When monoclinic Sn3Pb3SeSTe4 (#6) (1/1 superlattice) is calculated with HSE06, the computed energy band gap is 0.36 eV. We ran evGW0@r²SCAN on monoclinic Al2SeSBrCl (#6) (1/1 superlattice) and found that its computed energy band gap is 4.75 eV. When rhombohedral Cs2KCu3AsP (#160) is calculated with HSE06, the computed energy band gap is 2.07 eV. We ran evGW0@r²SCAN on CaCdO2 (P4/nmm) (4 + 4 superlattice) and found that its computed energy band gap is 1.79 eV. Experimentally, Cd0.5Ca0.5O (alloy, Fm-3m) has an optical gap of 2.83 eV. We ran HSE06 on tetragonal ordered Zr0.5Ti0.5O2 (#119) (1/1 superlattice) and found that its computed energy band gap is 3.80 eV. As measured, Zr0.5Ti0.5O2 (alloy, Pbcn) has a band gap of 3.65 eV (diffuse reflectance at room temperature). When tetragonal LaRu2AsSi (#107) is calculated with HSE12s+SOC, the computed energy band gap is 0.00 eV. We ran r²SCAN-L on CdZn2BiSb (P3m1) (3 + 3 superlattice) and found that its computed energy band gap is 0.00 eV. When Cu3Al (Pmmn) is calculated with HSE06, the computed energy band gap is 0.00 eV.